Ca2ZnBi2 [Cmc21]
functional: r²SCAN+rVV10
atomic volume: 29.1 Å³/atom

Cd4ZnSe5 [R3m]
functional: r²SCAN+rVV10
atomic volume: 27.2 Å³/atom

Mo2O5 [I-4]
functional: r²SCAN+U
atomic volume: 13.5 Å³/atom

CuAlP2S6 [R3]
functional: r²SCAN+rVV10
atomic volume: 19.8 Å³/atom

AgZnB4C16N16 [C2/m]
functional: r²SCAN+rVV10
atomic volume: 15.3 Å³/atom

Co2ZrAl [Fm-3m]
functional: DFT (r2SCAN)
atomic volume: 14.1 Å³/atom

Y3Ni [Pnma]
functional: DFT (r2SCAN)
atomic volume: 26.7 Å³/atom

half-Heusler MgCuSn
functional: DFT (r2SCAN)
atomic volume: 19.6 Å³/atom
experiment: volume = 20.09 Å³/atom (diffraction)

Ga8SbAs7 [F-43m]
functional: DFT (r2SCAN)
atomic volume: 23.5 Å³/atom

Ba24RhMo7O48 [P-1]
functional: DFT (r2SCAN)
atomic volume: 16.1 Å³/atom

Eu2CuH6 [Fm-3m]
functional: DFT (r2SCAN)
atomic volume: 10.5 Å³/atom

La2RhZn [Amm2]
functional: DFT (r2SCAN)
atomic volume: 25.7 Å³/atom

CdGa4Sb4Se [R3m]
functional: r²SCAN+rVV10
atomic volume: 28.4 Å³/atom

TiV2N3 [Immm]
functional: DFT (r2SCAN)
atomic volume: 9.2 Å³/atom

Ca2Pt2Al [C2/c]
functional: DFT (r2SCAN)
atomic volume: 21.3 Å³/atom

OsSbTe [P21/c]
functional: r²SCAN+rVV10
atomic volume: 22.2 Å³/atom

Hf2C [Fd-3m], no spin
functional: DFT (r2SCAN)
atomic volume: 16.5 Å³/atom

Zr8Si7O28(SeO4) [I-4], no spin
functional: PBE0
atomic volume: 10.0 Å³/atom

NASICON-type CsHf2(PO4)3
functional: DFT (r2SCAN)
atomic volume: 14.7 Å³/atom

orthorhombic YAlO3
functional: r²SCAN+rVV10
atomic volume: 10.1 Å³/atom
experiment: YAlO3 (P63/mmc): volume = 12.34 Å³/atom (diffraction)

Sc16Cu32Ga15As [Im-3m]
functional: DFT (PBEsol)
atomic volume: 14.2 Å³/atom

LiSc3Pt4 [P4/mmm]
functional: r²SCAN+rVV10
atomic volume: 16.4 Å³/atom

BaBi4O9 [P2/c]
functional: DFT (r2SCAN)
atomic volume: 15.9 Å³/atom

K2Nb3F9 [P-1]
functional: DFT (r2SCAN)
atomic volume: 16.4 Å³/atom